Simulation summary

Compound	Symmetry	System	Method	Remark	Result	measured
Ge6SiC	R3m	+1% uniaxial strain along [0001], other dimensions held	MS-B86bl	-	density of states N(E) averaged over approximately EF ± 0.2 eV 0.061 states/eV per atom	-
cubic H₆Rb₃Rh	Fm3̄m	-	r²SCAN	-	min. optical phonon freq. at Γ (imag. as negative) 78.13 cm⁻¹; mean electronic dielectric constant ε∞ 3.214; directionally averaged long-wavelength refractive index 1.793; extraordinary minus ordinary refractive index 0.000	-
trigonal F₆GeLiRb	P312	[0001], [11̄00] shear strain component = +3.6%	DD-RSH-CAM	-	theoretical band gap 13.96 eV	-
trigonal Cd₃SeTe₅Zn₃	P3m1	-	GLLB-SC	-	directionally averaged hole effective mass (harmonic mean) 0.247 m_e	-
ClK	-	-	LDA	-	directionally averaged hole effective mass (harmonic mean) 1.348 m_e; arithmetic mean of the Voigt and Reuss shear moduli 11.78 GPa; polycrystalline Young's modulus (Hill) 30.46 GPa; elastic stiffness coefficient c11 59.83 GPa; elastic stiffness coefficient c12 6.80 GPa	shear modulus = 9.51 GPa (NaCl structure, polycrystal, 298 K, Voigt-Reuss-Hill average of single-crystal constants, from single-crystal elastic constants), Young's modulus = 24 GPa (298 K, forged single crystal), C11 = 40.69 GPa (NaCl type, single crystal, 298 K, adiabatic), C12 = 6.6 GPa (300 K)
orthorhombic LaNiRu	Imma	-	PET-OMat-S (machine-learned potential)	-	min. optical phonon freq. at Γ (imag. as negative) 82.87 cm⁻¹	-
tetragonal B₂GeMgN₄	I4̄2m	-2.4% uniaxial strain parallel to [100]	PBEsol	-	static k value 11.1	-
tetragonal Co₃Mo	I4/mmm	-	EAM (force field)	-	atomic volume 12.3 A^3/atom	Co3Mo (P63/mmc): volume = 11.69 Å³/atom (diffraction)
hexagonal ordered ZrSe₁.₅Te₀.₅	P6̄m2	-	LDA	doubtful: it includes the strain energy of another functional's geometry	ΔEf -1.07 eV/atom	-
La2CrMoO8	C2	+1% uniaxial strain along [001]	PBEsol+DMFT	-	largest long-lived d-shell local moment in the paramagnetic state 1.843 μB; maximum instantaneous local moment of a d shell 2.239 μB	-
orthorhombic Pt₅Zr	Cmmm	-	r²SCAN	-	ΔEf -0.76 eV/atom	-
orthorhombic ordered In₀.₂₅Ga₀.₅Al₀.₂₅As	Amm2	-	PET-OMat-S (machine-learned potential)	-	ΔEf -0.32 eV/atom	-
orthorhombic Ge₂HfO₈Pb	Cmm2	-	r²SCAN	-	atomic volume 11.2 A^3/atom	-
Ca3CoO6	C2/m	-	r²SCAN	without LO-TO splitting	ω_max(Γ) 695 cm⁻¹	-
Ba2MgSe3	Immm	-	LAK	-	atomic volume 32.3 A^3/atom	-
tetragonal SbSeY₂	P4/mmm	-	MACE-MPA-0 (machine-learned potential)	-	elastic stiffness coefficient c44 24.74 GPa; Poisson's ratio νH in the Hill approximation 0.248; longitudinal wave velocity of the polycrystalline aggregate 4.392 km s⁻¹; transverse wave speed cT in a polycrystalline solid 2.544 km s⁻¹; elastic-constant Debye temperature TD 279.4 K	-
baddeleyite-type NOTa	-	+2% isotropic strain within the (001) plane	r²SCAN	-	theoretical minimum direct band gap 2.459 eV	unstrained NOTa (P21/c): smallest direct gap = 2.67 eV (powder, optical)
trigonal S₇SeSn₃Zr	P3m1	-	SCAN	-	theoretical minimum direct band gap 1.465 eV	-
tetragonal Al₂GeN₄Zn	I4̄2m	-	PBEsol	without LO-TO splitting	ω_max(Γ) 725 cm⁻¹	-
SeOF2	P1	at 3 GPa	HSE06+D3(BJ)	-	theoretical minimum direct band gap 6.104 eV	-
rhombohedral HfRh₃	R3̄m	-	HISS	-	atomic volume 14.8 A^3/atom	HfRh3 (Pm-3m): volume = 14.96 Å³/atom (diffraction)
trigonal Mg₂SeTe₅Zn₄	P3m1	-	HSEsol	-	theoretical band gap 1.58 eV	-
rhombohedral FeNaO₃	R3̄c	constrained to the NaRuO₃ lattice	LDA	-	net magnetization 0.00 μB/atom	-
ScPd2Cu	P4/mmm	-	r²SCAN	-	ΔEf -0.73 eV/atom	-